First-principles data

## Ta8NiSi3 (P422)
PBEsol results
cell volume per atom: 15.7 Å³/atom

## CaMg2Sb2O8 (P-3)
HSE06 results
cell volume per atom: 16.2 Å³/atom

## MgZrTeO6 (P312)
TM results
cell volume per atom: 12.0 Å³/atom

## hexagonal MoP, biaxial ε_∥ = +2%, (11-20) plane
PET-OMat-S (machine-learned potential) results
cell volume per atom: 14.9 Å³/atom
measured: unstrained MoP (P-6m2): volume 14.35 Å³/atom (diffraction)

## Mg5O2Te3 (I-4m2)
r²SCAN+D4 results
cell volume per atom: 22.3 Å³/atom

## TiCo7 (Fm-3m)
PBEsol results
cell volume per atom: 10.8 Å³/atom

## NiCu2Ag2 (Cm)
PET-OMat-S (machine-learned potential) results
cell volume per atom: 13.9 Å³/atom

## InGaB2N4 (R3m)
MS0 results
cell volume per atom: 9.4 Å³/atom

## AgCuZn2 (P4/mmm)
PBEsol results
cell volume per atom: 13.7 Å³/atom

## SrZn2GaSi (I4mm)
PBEsol results
cell volume per atom: 18.9 Å³/atom

## Zn2MoWS8 (P2)
rVV10 results
cell volume per atom: 21.1 Å³/atom

## In2SnSe (I-42d)
LDA results
cell volume per atom: 32.1 Å³/atom